First-principles data

CN4Si2 [No. 11]
functional: GFN1-xTB (tight binding)
B0: 249 GPa

WTiO4 [Pmmm], -1.5% biaxial strain in the (100) plane
functional: PET-OMAD-S (machine-learned potential)
E_strained − E_unstrained: 6.014 meV/atom
average of the two in-plane principal stresses (tension taken as positive): -6.115 GPa

InMg5 [No. 155], lattice parameters set to Mg5Au values
functional: PW91
remark: doubtful
DOS near EF (about ±0.2 eV): 0.395 states/eV per atom

Ag2Se [No. 225], (001)-plane biaxial strain: -1.2%
functional: PET-OMAD-S (machine-learned potential)
remark: without LO-TO splitting
highest optical phonon frequency at Γ: 93 cm⁻¹

FeIrNi2 [No. 25], uniaxial strain ∥ [010]: +1.5%
functional: DFT-PBE
cell parameter a: 3.599 Å
b-axis length: 3.735 Å
length of lattice vector c: 7.249 Å
density ρ: 12.46 g/cm^3
mean nearest-neighbor separation: 2.518 Å
minimum distance from Ir to its nearest neighbors: 2.552 Å

O6PbSc2Zr [No. 123]
functional: DFT-PBE
calculated Eg^dir: 1.182 eV

HfNbTi2O8 [C2/m]
functional: MACE-MPA-0 (machine-learned potential)
VRH shear modulus G: 81.81 GPa
isotropic Young's modulus in the Voigt–Reuss–Hill (VRH) scheme: 213.8 GPa
Poisson's ratio (Hill): 0.307
isotropic aggregate VP: 7.076 km s⁻¹
isotropic aggregate VS: 3.735 km s⁻¹
Debye temperature ΘD from the average sound velocity: 547.9 K

MnFe [P4/mmm]
functional: BLYP
remark: doubtful: the run may have ended in a false, metastable or unconverged electronic or spin state
DOS near EF (about ±0.2 eV): 1.510 states/eV per atom
Fermi-surface average of vF: 3.270 10⁵ m/s

CuOSSr [No. 6], uniaxial strain ∥ [100]: -1%
functional: DFT (LDA)
cell parameter a: 6.312 Å
b-axis length: 3.377 Å
length of lattice vector c: 6.441 Å
density ρ: 4.963 g/cm^3
mean nearest-neighbor separation: 2.104 Å
minimum distance from S to its nearest neighbors: 2.139 Å

Mo2S6W [No. 156], uniaxial strain ∥ [11-20]: +2%
functional: PBE+D3(BJ)
average Poisson strain: -0.442 %

cubic perovskite CsF3Sn
functional: DFT-PBE
remark: without LO-TO splitting
highest optical phonon frequency at Γ: 110 cm⁻¹

BaF2I2Sr [No. 166]
functional: PET-MAD-S 1.6 (machine-learned potential)
volume per atom: 32 Å³/atom

GaAlAs2 [P3m1], +1.5% biaxial strain in the (0001) plane
functional: PET-OMAD-S+D3(BJ) (machine-learned potential)
E_strained − E_unstrained: 4.757 meV/atom
average of the two in-plane principal stresses (tension taken as positive): 2.268 GPa

Pt3Ge5S3Se5, sheet
functional: r2SCAN+rVV10
work function: 4.3 eV

Ba2O6RuSn [No. 123]
functional: SevenNet-l3i5 (machine-learned potential)
volume per atom: 14 Å³/atom

RuNi3Ge2Si2 [Pm]
functional: MACE-MPA-0 (machine-learned potential)
volume per atom: 13 Å³/atom

In2SSe, two-dimensional crystal
functional: DFT (r2SCAN)
ionization potential (IP): 6.4 eV

K2Se5Sn2 [No. 15], (010)-plane biaxial strain: +2%
functional: mBJ
hole effective mass mh* harmonically averaged over directions: 1.113 m₀

Cl3CsCu [No. 194]
functional: MACE-MPA-0 (machine-learned potential)
formation energy: -1.2 eV per atom

GaIn2PSb2 [No. 8]
functional: revPBE+D3(BJ)
formation energy: -0.1 eV per atom

CrLi2O4V [No. 15]
functional: DFT (r2SCAN)
magnetization M: 0.6 μB per atom

Al2Sn2Sr3 [No. 71]
functional: DFT (r2SCAN)
DOS near EF (about ±0.2 eV): 0.273 states/eV per atom

AlBiMn2 [No. 31]
functional: DFT-PBE
DOS near EF (about ±0.2 eV): 1.046 states/eV per atom
DOS spin polarization near EF: -46.22 %
largest local magnetic moment (spin contribution): 3.041 μB

zinc-blende GaP [F-43m]
functional: PET-OMat-S (machine-learned potential)
B0: 75 GPa
experimental value: bulk modulus = 88.7 GPa (zincblende)

CoNi3Si8 [Pm-3m], +1% biaxial strain in the (001) plane
functional: SevenNet-0 (machine-learned potential)
volume per atom: 13 Å³/atom

SiTa [No. 65]
functional: DFT-PBEsol
DOS near EF (about ±0.2 eV): 0.411 states/eV per atom
Fermi-surface average of vF: 8.331 10⁵ m/s

AlAsPSb [No. 25]
functional: PET-OMAD-S (machine-learned potential)
lowest optical-branch frequency at the BZ center (negative for an imaginary mode): 84.25 cm⁻¹

MoNaS3 [No. 221], external pressure of 3 GPa
functional: DFT (LDA)
lowest optical-branch frequency at the BZ center (negative for an imaginary mode): -38.46 cm⁻¹

PbSeSnTe [No. 123]
functional: DFT-PBE
remark: without LO-TO splitting
highest optical phonon frequency at Γ: 83 cm⁻¹

rock-salt NTi [No. 225]
functional: revTPSS
volume per atom: 10 Å³/atom
experimental value: volume = 9.49 Å³/atom (diffraction)

HgS [No. 186]
functional: DFT (LDA)
volume per atom: 25 Å³/atom
experimental value: HgS (F-43m): volume = 25.05 Å³/atom (diffraction)

K5F3Cl2 [R-3m], at 3 GPa
functional: DFT (r2SCAN)
cell parameter a: 3.909 Å
length of lattice vector c: 47.88 Å
density ρ: 2.542 g/cm^3
mean nearest-neighbor separation: 2.706 Å
mean K-site bond distance (CN = 6): 2.774 Å